Calculated properties

Al1 As2 Ga1 (P3m1), P3m1 chemical order, 33% hetero-pairs; PBE0; calculated VBM–CBM gap: 2.42 eV
CaZrBi2 (R-3m); TPSS; calculated VBM–CBM gap: 0.00 eV
Mo2Se3Te (P3m1), -3% biaxial strain in the (0001) plane; MACE-MPA-0+D3(BJ) (machine-learned potential); energy relative to the unstrained structure: 21.13 meV/atom; direction-averaged in-plane stress σip (positive for tension): -5.694 GPa
C2 Ge1 Ti1 (P6₃mc), (0001) in-plane biaxial strain of +1.6%, no out-of-plane cell relaxation; DFT-LDA; energy relative to the unstrained structure: 7.883 meV/atom; direction-averaged in-plane stress σip (positive for tension): 6.617 GPa
4H-metallic silver (P6₃/mmc), relaxed from P63/mmc; GGA-PBEsol; electronic DOS in a window of about ±0.2 eV centered on the Fermi energy: 0.273 states/eV per atom; Voigt–Reuss–Hill shear modulus: 34.30 GPa; E_VRH: 93.78 GPa; ν (Hill average): 0.367; aggregate compressional wave velocity VP: 3.899 km/s; polycrystalline transverse sound velocity: 1.786 km/s; vs experiment: Ag (Fm-3m): Poisson's ratio = 0.367 (isotropic), longitudinal speed of sound = 3.78 km/s, transverse speed of sound = 1.61 km/s (polycrystal, 295 K); Ag (fcc, Fm-3m): shear modulus = 28 GPa, Young's modulus = 75.8 GPa (average)
Co1 Fe1 (P6̄m2), strained +4.5% in shear between [0001] and [112̄0]; GGA-PBEsol (remark: not the ground state); calculated VBM–CBM gap: 0.00 eV; vs experiment: unstrained Co1 Fe1 (phase not stated): band gap = 0 eV (metallic, no gap)
HfN (hafnium(III) nitride) (P6₃/mmc); GGA-PBEsol; C33: 584.5 GPa; C44: 136.9 GPa; ν (Hill average): 0.246; aggregate compressional wave velocity VP: 6.071 km/s; polycrystalline transverse sound velocity: 3.523 km/s; Debye temperature ΘD from the average sound velocity: 518.1 K; vs experiment: HfN (Fm-3m): Poisson's ratio = 0.28 (sound velocity); HfN (NaCl type, Fm-3m): Debye temperature = 291 K (298 K, diffraction, X-ray Debye-Waller factors)
ε-gallium monotelluride (P6̄m2); DFT-LDA; bulk modulus: 28 GPa; vs experiment: GaTe (C2/m): bulk modulus = 36.1 GPa (high-pressure diffraction)
Ba1 I2 O2 Zr1 (P4mm); GGA-PBE (remark: doubtful); hole effective mass (harmonic mean over directions): 0.715 m_e
NaF (sodium fluoride) (F4̄3m); HSE06 hybrid DFT; calculated VBM–CBM gap: 7.87 eV; vs experiment: NaF (phase not stated): band gap = 11.5 eV (single crystal, direct)
Ir1 Mo1 Ru5 W1 (Amm2), strained +1.2% in shear between [100] and [001]; DFT-LDA; electronic DOS in a window of about ±0.2 eV centered on the Fermi energy: 0.861 states/eV per atom; energy relative to the unstrained structure: 1.268 meV/atom; shear component of the stress tensor: 2.431 GPa
BP (boron monophosphide) (P6₃/mmc); r2SCAN+rVV10 (remark: doubtful: the gap is so narrow that the bands may be crossed or inverted); calculated minimum direct band gap: 0.263 eV; vs experiment: BP (F-43m): smallest direct gap = 4.25 eV (film, photo- and electroreflectance)
Hf1 O8 Ti1 V2 (P2), pressurized to 4.5 GPa; r2SCAN meta-GGA; calculated VBM–CBM gap: 0.00 eV
Fe3 Ir4 Na1 O12 (Immm); r2SCAN meta-GGA; magnetic moment: 0.38 μ_B/atom
Hf1 Ni1 Si1 (F4̄3m), -1.5% (001) biaxial strain; GGA-PBE (remark: without LO-TO splitting); highest-frequency Γ mode without LO–TO splitting: 316 cm⁻¹
Hf1 Mo1 S4, sheet; GGA-PBE; work function: 5.55 eV
tetragonal BaNi2As2 (I4/mmm); DFT-LDA; D(EF): 0.772 states/eV per atom
B2 O7 Pb1 Sc2 (R32), uniaxially strained by -1% along [0001]; PET-OMAD-S (machine-learned potential); energy relative to the unstrained structure: 0.272 meV/atom; uniaxial stress (tension positive): -0.550 GPa
Sn3ZnO4, sheet, +4.5% biaxial strain in its plane; GGA-PBEsol (remark: doubtful); energy relative to the unstrained structure: 32.05 meV/atom
Mo1 Re1 S2 Te2 (P3m1), -2% (0001) biaxial strain; PBE+D3(BJ); electronic DOS in a window of about ±0.2 eV centered on the Fermi energy: 0.395 states/eV per atom; energy relative to the unstrained structure: 9.542 meV/atom; direction-averaged in-plane stress σip (positive for tension): -3.742 GPa
I1 Mg1 S2 Sc1 (I4̄m2); GGA-PBEsol; density: 3.294 g/cm³; avg. NN distance rNN: 2.549 angstrom; unit-cell parameter a: 4.232 angstrom; lattice parameter c: 14.65 angstrom; average of the 3 shortest interatomic distances from the S site: 2.443 angstrom
diamond (carbon), +3.6% (001) biaxial strain; vdW-DF-cx; atomic volume: 6.0 Å3/atom; vs experiment: unstrained C (Fd-3m): volume = 5.67 Å³/atom (diffraction)
edgarbaileyite (Hg₆Si₂O₇), uniaxially strained by +0.8% along [100]; PBE+D3(BJ); CBM effective mass: 0.66 m_e
Ag1 Cu2 Ni1 (F4̄3m); GGA-PBEsol; atomic volume: 12.5 Å3/atom